Compound; Space group; System; Theory; Cell volume per atom [Å³ per atom]; experiment
YAgTe2; P212121; -; vdW-DF2; 33.3; -
Ga5AlN2P4; P3m1; -; r2SCAN; 17.2; -
L12 NbCo3; Pm-3m; -; SCAN; 11.6; -
Nb6Cr; C2/m; -0.5% uniaxial strain along [100]; r²SCAN+rVV10; 16.9; -
ScCu2In3; P6/mmm; -; r²SCAN+SOC; 19.8; -
Pd2Au3In3; P-62m; -; SOGGA11; 19.0; -
cubic perovskite CsCdCl3; -; (001) biaxial strain, ε = +1.5%; r2SCAN; 29.7; unstrained CsCdCl3 (Pm-3m): volume = 28.12 Å³/atom (diffraction)
La3Zn2Si; P4/mmm; -; r2SCAN; 26.2; -